Simulation summary

[HSE] LiBa4SbTe3 (space group P3m1): calculated direct gap E_g^dir = 1.98 eV, calculated E_g^SOC = 1.40 eV
[r²SCAN] Zr₄TaGe₃ (space group No. 140): magnetic moment = 0.00 μ_B/atom
[r²SCAN] Ta4Re4C (space group P4/mmm), (111) surface: E_vac − E_F = 4.53 eV
[r²SCAN] ThHf₂N₄ (space group No. 63), (110) face: E_surf = 1.60 J/m2
[r²SCAN] Al16AsP15 (space group P2/m), (001) surface: E_vac − E_VBM = 5.85 eV
[r²SCAN] 4H-SiC (space group P63mc), (11-20) surface: E_vac − E_VBM = 5.60 eV; vs experimental value: SiC (cubic, F-43m): ionisation energy = 7 eV (photoemission threshold)
[r²SCAN] FeCo₄ (space group No. 87): maximum local magnetic moment = 2.99 μ_B, μ_0M = 2.20 T, magnitude of the spin polarisation P at the Fermi energy = 64 %, energy of the lowest non-ferromagnetic order relative to the ferromagnetic state = 318 meV per magnetic atom; vs experimental value: Fe0.2Co0.8 (alloy): saturation moment per atom = 1.95 μB
[r2SCAN+rVV10] Li3YSb2 (space group P-3m1), interstitial H: H binding energy (one added atom) = -1.05 eV, excess volume of the cell with one added H atom over the pristine cell = -1.0 Å3, net spin moment change of the simulation cell after inserting one hydrogen atom = 0.00 μ_B
[r²SCAN] Ca2CuO3 (space group Immm): calculated VBM–CBM gap = 1.14 eV; vs experimental value: band gap = 1.7 eV (electron spectroscopy)
[HSE] NaSr₅GeSe₅ (space group No. 38): calculated direct gap E_g^dir = 2.12 eV, calculated E_g^SOC = 2.06 eV
[r2SCAN+rVV10] Li₂ZnSe₂ (space group No. 25): calculated VBM–CBM gap = 2.16 eV
[r²SCAN] Mg13Cu15Be5 (space group P3m1), (0001) surface: E_surf = 0.87 J/m2